Computed values

## cubic NiCoFe<sub>2</sub> (space group Fm-3m), at 12 GPa
rVV10 results
density of states within about 0.2 eV of the Fermi level: 1.484 states/eV per atom
mean Fermi velocity: 1.909 10⁵ m/s
spin polarisation near the Fermi level: -80.03 %
largest spin moment on one atom: 2.569 μB

## NaLi2CuHfSe4 (space group P-42m)
PET-OMat-S (machine-learned potential) results
volume: 26.5 Å³/atom

## trigonal AlAg<sub>2</sub>Co<sub>2</sub>As (space group P3m1)
PET-OMat-S (machine-learned potential) results
bulk modulus: 91 GPa

## Hf3Ge3N8 (space group R-3m)
PBE results
volume: 12.0 Å³/atom

## monoclinic SiGe<sub>2</sub>Sb<sub>4</sub> (space group P2<sub>1</sub>/m)
PBEsol results
volume: 31.9 Å³/atom

## wurtzite beryllium oxide (space group P6<sub>3</sub>mc), +1.6% uniaxial strain along [0001]
HSE06@PBE results
calculated band gap: 9.36 eV
experiment: unstrained BeO (wurtzite, P63mc): band gap 10.6 eV

## CSi2O6 (space group C2)
GW (G0W0 from PBE) results
calculated band gap: 9.21 eV

## trigonal ordered W<sub>0.5</sub>Mo<sub>0.5</sub>N (space group P3m1)
PET-OMat-S (machine-learned potential) results
remark: without LO-TO splitting
highest zone-center phonon: 621 cm-1

## monoclinic ordered W<sub>0.5</sub>Mo<sub>0.5</sub>S<sub>1.25</sub>Se<sub>0.75</sub> (space group Cm)
r2SCAN results
calculated band gap: 0.92 eV

## rock-salt lanthanum monotelluride
PBEsol results
volume: 32.6 Å³/atom
experiment: volume 33.11 Å³/atom (diffraction)

## tetragonal TeO<sub>2</sub>Se (space group P4/mmm)
PET-OMat-S (machine-learned potential) results
elastic constant C44: 12.48 GPa
Poisson's ratio (Hill average): 0.226

## ZrSeTe, two-dimensional structure, +2% uniaxial strain in its plane, at right angles to a shortest lattice vector, other dimensions held
LDA results
density of states within about 0.2 eV of the Fermi level: 0.255 states/eV per atom
energy relative to the unstrained cell: 1.730 meV/atom
uniaxial stress, positive in tension: 0.895 N/m

## tetragonal ordered Ge<sub>0.25</sub>Si<sub>0.75</sub> (space group P-4m2)
vdW-DF-cx results
elastic constant C33: 138.6 GPa
elastic constant C44: 69.06 GPa
Poisson's ratio (Hill average): 0.219
Vickers hardness (empirical estimate): 8.576 GPa
longitudinal speed of sound in a polycrystal: 7.189 km/s
transverse speed of sound in a polycrystal: 4.310 km/s

## rhombohedral ordered Mg<sub>0.5</sub>Zn<sub>0.5</sub>O (space group R-3m), -1.2% uniaxial strain along [0001]
PBE results
volume: 9.8 Å³/atom

## trigonal PtWTe<sub>4</sub> (space group P-3m1)
PET-OMat-S (machine-learned potential) results
remark: doubtful: it relaxed to a cell whose proportions differ from the given one's by over 8%
formation energy: -0.08 eV/atom

## tetragonal TiSnBa<sub>2</sub>O<sub>6</sub> (space group P4/mmm)
PBEsol results
remark: doubtful
electron effective mass: 0.66 m_e